DFT results

PET-OMat-S (machine-learned potential) gives Sr2Ni3 (P-3m1) an atomic volume of 25 Å3/atom. PET-OMAD-S+D3(BJ) (machine-learned potential) predicts that trigonal GaBP₂ (P3m1) (+3% biaxial strain in the (0001) plane) has a min. optical phonon freq. at Γ (imag. as negative) of 63.23 1/cm. HISS gives Al2TeSe (C2) a computed Eg of 0.0 eV. r2SCAN predicts that MgB2GeN4 (I-42m) (+2.4% uniaxial strain along [100]) has a static relative permittivity of 12. PET-OMat-S (machine-learned potential) predicts that tetragonal Ga₄SiGeTe₂ (I-4) has a modulus of rigidity (Hill average) of 27.49 GPa, an E_VRH of 68.29 GPa, a maximum phonon frequency at Γ (simulation cell) of 365.6 1/cm, a ΔH_mix relative to Ga₂SiTe (I-42d) and Ga₂GeTe (I-42d) of 1.112 meV per atom, a Hill-averaged Poisson ratio of 0.242 and a polycrystalline P-wave velocity of 4.085 km s⁻¹. HSE06 gives rhombohedral Zn₄MgSe₂Te₃ (R3m) (-2% uniaxial strain along [1-100]) an average strain perpendicular to the loading direction of 0.577 %. r2SCAN predicts that monoclinic AgYSrSe₃ (C2/m) has a mean Y–neighbor distance (6 nearest neighbors) of 2.881 Å. PBEsol gives rhombohedral PtCaF (R-3m) an atomic volume of 18 Å3/atom. PET-OMat-S (machine-learned potential) predicts that orthorhombic W₂HfN (Cmmm) has a min. optical phonon freq. at Γ (imag. as negative) of 40.44 1/cm. r²SCANh+SOC predicts that chalcopyrite AgAlSe2 (I-42d) has an atomic volume of 25 Å3/atom. Experiment gives it a volume of 23.83 Å³/atom (diffraction). HSE06 predicts that wurtzite InN (P6₃mc) (-0.8% uniaxial strain along [11-20]) has a computed Eg of 0.7 eV. Measurements on unstrained InN (wurtzite, P63mc) find a band gap of 0.67 eV (300 K). PBEsol gives HfTaAg (P4/nmm) a K0 of 152 GPa. r2SCAN gives tetragonal Zn₄SSe₂Te (I-42m) a static relative permittivity of 10. PBEsol predicts that trigonal NaKCsSb (P-3m1) (-1.5% uniaxial strain along [11-20]) has an E(ε) − E(0) of 0.694 meV per atom and a longitudinal stress in uniaxial tension (+) or compression (−) of -0.374 GPa. r2SCAN predicts that tetragonal In₄AuAg (P4/mmm) has an electron-phonon resistivity at 300 K of 9 uOhm cm. EAM (force field) gives TiAl7 (P2/m) (remark: without LO-TO splitting) a top zone-centre optical mode of 301 1/cm.